First-principles data

Calculations on Ga₃AlAs₂Sb₂ (space group #156) with PET-MAD-S 1.6 (machine-learned potential) yield a volume of 26 Å3/atom.
With PBE, we obtain for ScGaAl₂N₄ (space group #8) (under 2.5 GPa) a volume of 12 Å3/atom.
Calculations on Ge₃C (space group #164) with GFN1-xTB (tight binding) yield a volume of 19 Å3/atom.
Calculations on cubic diamond (C) (ε_biax = +1.5% in the (111) plane) with PBE yield a volume of 6 Å3/atom. Measurements on unstrained C (Fd-3m) find a volume of 5.67 Å³/atom (293 K, diffraction).
With PBEsol, we obtain for LaLuSe₃ (space group #12) a volume of 27 Å3/atom.
With r2SCAN, we obtain for PtRuNi₂Si₄ (space group #6) (ε_biax = -0.8% in the (001) plane) a volume of 13 Å3/atom.
Calculations on W₃NbS₇Se (space group #156) with PBE+D3(BJ) yield a volume of 18 Å3/atom.
With LDA, we obtain for Hg₅STe₄ (space group #160) a volume of 32 Å3/atom.
Calculations on SiSn (space group #186) (+2% axial strain in the [11̄00] direction) with GFN1-xTB (tight binding) yield a volume of 28 Å3/atom.
Calculations on AsB₃O₆ (space group #5) (+1% axial strain in the [001] direction) with LDA yield a volume of 10 Å3/atom.
Calculations on GaAlN₂ (space group #156) with CHGNet 0.3.0 (machine-learned potential) yield a volume of 11 Å3/atom.
Calculations on TaNbO4 (space group P21/c) (-0.5% biaxial strain in the (010) plane) with PBE yield a volume of 12 Å3/atom.
With rev-vdW-DF2, we obtain for PbGe3Se4 (space group Pm) a volume of 25 Å3/atom.
Calculations on Ge₅Si₇ (space group #156) (ε_biax = -1% in the (101̄0) plane) with GFN1-xTB (tight binding) yield a volume of 23 Å3/atom.
Calculations on Cd₂MnFeF₁₀ (space group #14) with PBE+U yield a volume of 15 Å3/atom.
With MACE-MPA-0+D3(BJ) (machine-learned potential), we obtain for AsNbO₄ (space group #52) a volume of 14 Å3/atom.
With PBEsol, we obtain for HgZnSeTe (space group #3) (ε_biax = -3% in the (001) plane) a volume of 24 Å3/atom.
Calculations on SnZnSeTe (space group #123) with PBE yield a volume of 26 Å3/atom.
With PBE, we obtain for BaFe2SnO6 (space group P4/mmm) a volume of 12 Å3/atom.
Calculations on Zr2SSe3 (space group P3m1) with PBE+D3(BJ) yield a volume of 24 Å3/atom.
Calculations on LaCuOTe (space group #129) with PBEsol yield a volume of 20 Å3/atom.
With PBEsol, we obtain for W₃Ge₂Si₄ (space group #8) a volume of 14 Å3/atom.
Calculations on YCrSnO₅ (space group #2) with PBE+U yield a volume of 15 Å3/atom.
Calculations on FePd₂Pt (space group #47) with EAM (force field) yield a volume of 14 Å3/atom.
With PET-OMat-S (machine-learned potential), we obtain for YbGeP₂ (space group #156) a volume of 25 Å3/atom.
Calculations on GeSc₂Se₂Te₂ (space group #25) (ε_biax = -0.75% in the (010) plane) with PBE yield a volume of 26 Å3/atom.
With PBEsol, we obtain for Ho2O2Se (space group P-3m1) a volume of 17 Å3/atom. Experimentally, it has a volume of 16.98 Å³/atom (diffraction).
Calculations on β-InSe (ε_biax = +0.5% in the (0001) plane) with PBE+D3(BJ) yield a volume of 30 Å3/atom.
Calculations on NiCuAl (space group I4mm) with PBEsol yield a volume of 12 Å3/atom.
With PBE, we obtain for β-NiAl a volume of 12 Å3/atom. In experiments on it, the volume is 11.96 Å³/atom (diffraction).
Calculations on rhombohedral LaAlO₃ with PBE+D3 yield a volume of 11 Å3/atom. Experiment gives it a volume of 10.85 Å³/atom (diffraction).
Calculations on K₅AgSe₃ (space group #189) with PW91 yield a volume of 37 Å3/atom.